CaPb2Bi2 (R-3m)
functional: DFT (PBEsol)
average volume per atom: 34 Å^3/atom

Y<sub>2</sub>Si<sub>2</sub>O<sub>7</sub> (Fd-3m)
functional: r2SCAN meta-GGA
modulus of elasticity in shear: 143 GPa
Young's modulus: 360 GPa
expt.: Y2Si2O7 (C2/m): shear modulus = 65 GPa; Y2Si2O7 (beta (type C), C2/m): Young's modulus = 188 GPa (ceramic, 300 K, nanoindentation)

Cd<sub>4</sub>Ti<sub>2</sub>N (P-3m1)
functional: r2SCAN meta-GGA
formation energy: -0.7 eV atom⁻¹

Y2Zn (Pnma), (112) surface
functional: r2SCAN meta-GGA
specific surface energy: 1.2 J/m^2

Ta<sub>2</sub>Ca<sub>4</sub>O<sub>9</sub>(0001) slab (P-3c1)
functional: r2SCAN meta-GGA
valence band maximum below the vacuum level: 4.0 eV

Os<sub>2</sub>ZrHo<sub>2</sub>Si<sub>3</sub> (Cmcm)
functional: r2SCAN meta-GGA
formation energy: -0.9 eV atom⁻¹

Ru<sub>3</sub>Ta<sub>2</sub>La (P6/mmm)
functional: r2SCAN meta-GGA
formation energy: -0.3 eV atom⁻¹

Zn<sub>31</sub>Hf<sub>3</sub>Sc<sub>14</sub> (P3m1)
functional: r2SCAN meta-GGA
remark: the magnetic order is undecided
total magnetic moment per atom: 0.0 Bohr magnetons per atom

AgCuIr<sub>2</sub>Y<sub>4</sub> (P4/mmm)
functional: r2SCAN meta-GGA
ρ: 9.07 g/cm³
energy above the lowest-energy combination of other phases: 26 meV/atom
cohesive energy (E<sub>coh</sub>): 5.30 eV atom⁻¹
DOS at E<sub>F</sub>: 0.57 per eV per atom

Hf<sub>29</sub>FeN<sub>40</sub> (C2/m)
functional: r2SCAN meta-GGA
total magnetic moment per atom: 0.0 Bohr magnetons per atom

CaN2Sn(10-14) surface (R-3m)
functional: r2SCAN+rVV10
specific surface energy: 1.1 J/m^2

Pd<sub>6</sub>La<sub>2</sub>B (R-3m)
functional: r2SCAN meta-GGA
modulus of elasticity in shear: 30 GPa
Young's modulus: 84 GPa

Al<sub>3</sub>SbTe<sub>3</sub> (Pmm2)
functional: G0W0 from r2SCAN
calculated fundamental band gap from G₀W₀: 1.89 eV

AlNi<sub>2</sub>Hf<sub>2</sub>Sb(111) slab (I-42d), NSP calculation
functional: r2SCAN meta-GGA
remark: may be polar
specific surface energy: 2.1 J/m^2

ordered CuSiAsSe<sub>0.25</sub>S<sub>0.75</sub> (Pm)
functional: HSE06 hybrid DFT
average volume per atom: 20 Å^3/atom

CuO (P4<sub>2</sub>/mmc)
functional: HSE06 hybrid DFT
calculated minimum vertical gap between the valence and conduction bands: 3.09 eV